{"formula": "CsAuCdSe2", "sg": "C2/m, monoclinic", "case": "neutral Cs vacancy, supercell size: 30 atoms", "xc": "r2SCAN+D4", "theoretical widest gap near the Fermi level [eV]": 2.357, "theoretical gap between filled and empty levels [eV]": 0.000}
{"formula": "Mn4C", "sg": "Pm-3m, cubic", "case": "neutral Mn vacancy (12-fold site), supercell size: 40 atoms", "xc": "HSE03", "density of states within about 0.4 eV of the Fermi level [states/eV per atom]": 0.569, "spin polarisation near the Fermi level [%]": -56.07, "net spin moment of the cell [μB]": 115.3, "largest spin moment on one atom [μB]": 4.250}
{"formula": "GaAl2BN4", "sg": "I-4, tetragonal", "xc": "DFT-PBEsol", "volume [Å³ per atom]": 9.4}
{"formula": "SrVO2H", "sg": "P4/mmm", "xc": "PBEsol+DMFT", "largest lasting moment of a d shell in the paramagnet [μB]": 1.850, "largest instantaneous moment of a d shell [μB]": 2.201}
{"formula": "rhombohedral NdOF", "sg": "R-3m", "xc": "DFT-HSE06", "theoretical band gap [eV]": 4.85}
{"formula": "Sn2ZnO3", "sg": "Pmmn, orthorhombic", "case": "two-dimensional crystal, number of layers: 1", "xc": "r2SCAN+D3(BJ)", "electron affinity [eV]": 2.42}
{"formula": "Cu3AsS4", "sg": "I-42m", "case": "In substituting for Cu (site 1 of 2), 1 in 12", "xc": "DFT-PBEsol", "substitution energy [eV]": 0.23}
{"formula": "Sr4HfTi3O11", "sg": "Pm, monoclinic", "xc": "DFT-PBEsol", "energy of formation [eV per atom]": -3.16}
{"formula": "Nb7Mo", "sg": "I4/mmm, tetragonal", "case": "Re-for-Mo substitution, substitution level 1/4", "xc": "PET-OMAD-S (machine-learned potential)", "substitution energy [eV]": -0.48}
{"formula": "(11-20)-oriented CsLiTlBi surface", "sg": "R3m, rhombohedral", "case": "9.8 Å thick layer", "xc": "r2SCAN+SOC", "remark": "doubtful: it includes the strain energy of another functional's geometry", "surface energy [J/m²]": 0.28}
{"formula": "NbFeSe2", "sg": "P21/c, monoclinic", "xc": "vdW-DF-cx", "density of states within about 0.4 eV of the Fermi level [states/eV per atom]": 0.553, "spin polarisation near the Fermi level [%]": -17.64, "largest spin moment on one atom [μB]": 2.051}
{"formula": "Ta4Cr9", "sg": "R-3m", "xc": "r2SCAN+rVV10", "density of states within about 0.4 eV of the Fermi level [states/eV per atom]": 0.798}
{"formula": "Ti3Cu4Si2", "sg": "P-62m, hexagonal", "xc": "DFT-PBEsol", "volume [Å³ per atom]": 13.3}
{"formula": "(11-20)-oriented BaNbRhO6 surface", "sg": "P312, trigonal", "case": "10.5 Å thick layer", "xc": "DFT-r2SCAN", "ionization potential [eV]": 6.09}
{"formula": "(100)-oriented Ru3CoAl4 surface", "sg": "I4/mmm, tetragonal", "case": "8.3 Å thick layer", "xc": "r2SCAN+rVV10", "surface energy [J/m²]": 2.74}
{"formula": "(11-20)-oriented Pt2Sn3 surface", "sg": "R-3c, rhombohedral", "case": "10.2 Å thick layer", "xc": "r2SCAN+SOC", "work function [eV]": 4.28}
{"formula": "rock-salt CdS", "sg": "Fm-3m", "experiment": "CdS (F-43m): volume = 24.81 Å³/atom (diffraction)", "xc": "MACE-MPA-0 (machine-learned potential)", "volume [Å³ per atom]": 20.9}
{"formula": "(10-10)-oriented β-Ca3N2 surface", "case": "5.3 Å thick layer", "xc": "DFT-PBEsol", "surface energy [J/m²]": 1.22}
{"formula": "Pd12AgSn3", "sg": "P4/mmm", "case": "Pb substituting for Sn (site 1 of 2), 1 in 6", "xc": "r2SCAN+SOC", "remark": "doubtful: it includes the strain energy of another functional's geometry", "substitution energy [eV]": 0.83}
{"formula": "AgNCO", "sg": "P21/m, monoclinic", "case": "P-for-O substitution, substitution level 1/8", "xc": "rVV10", "remark": "doubtful: it relaxed to a cell whose proportions differ from the given one's by over 8%", "substitution energy [eV]": 1.54}
{"formula": "TiSn3S8", "sg": "P3m1", "case": "neutral S vacancy (site 1 of 8), 48-atom cell", "xc": "PBEsol+SOC", "remark": "doubtful: the moment doesn't fit the electron count, so bands are partly filled on this k-mesh", "net spin moment of the cell [μB]": 1.778, "largest spin moment on one atom [μB]": 0.478, "largest orbital moment on one atom, in size [μB]": 0.008}
{"formula": "Mg2Sc2Au3Zn", "sg": "P-4m2, tetragonal", "case": "neutral Au antisite on the Zn site, supercell size: 32 atoms", "xc": "BEEF-vdW", "density of states within about 0.4 eV of the Fermi level [states/eV per atom]": 0.528}
{"formula": "SnGe6STe6", "sg": "Cm, monoclinic", "case": "neutral interstitial O atom, supercell size: 42 atoms", "xc": "DFT-HSE06", "theoretical widest gap near the Fermi level [eV]": 0.569, "theoretical gap between filled and empty levels [eV]": 0.030}
{"formula": "ScZr6N8", "sg": "Fm-3m, cubic", "xc": "DFT-r2SCAN", "lattice constant a [Å]": 9.078}
{"formula": "LaYSn2Sb2O12", "sg": "P31m, trigonal", "xc": "SevenNet-0 (machine-learned potential)", "volume [Å³ per atom]": 14.4}
{"formula": "Ag6InSb", "sg": "P4/mmm", "case": "neutral In interstitial, 32-atom cell, from the pure elements", "xc": "DFT-PBEsol", "defect formation energy [eV]": 2.19}
{"formula": "W3FeB3", "sg": "Cmcm, orthorhombic", "case": "Mo-for-W substitution (15-fold site), substitution level 1/18", "xc": "DFT-r2SCAN", "density of states within about 0.4 eV of the Fermi level [states/eV per atom]": 0.497}
{"formula": "Sr2CuSi", "sg": "R3m, rhombohedral", "case": "neutral interstitial H atom, supercell size: 28 atoms", "xc": "DFT-r2SCAN", "largest shift of a host atom [Å]": 0.100}
{"formula": "MnCu3Te4", "sg": "P-43m", "xc": "DFT-r2SCAN", "theoretical band gap [eV]": 0.00}
{"formula": "ZrTaSnTe6", "sg": "P1, triclinic", "xc": "rVV10", "volume [Å³ per atom]": 31.7}
{"formula": "MoIrSi", "sg": "Pnma, orthorhombic", "case": "neutral Mo antisite on the Ir site, 24-atom cell, chemical potentials of the pure elements", "xc": "MACE-MPA-0 (machine-learned potential)", "defect formation energy [eV]": 1.17}
{"formula": "Te2As2S", "sg": "R-3m, rhombohedral", "case": "two-dimensional crystal, 2-layer-thick film", "xc": "HSE06+D3", "electron affinity [eV]": 3.86}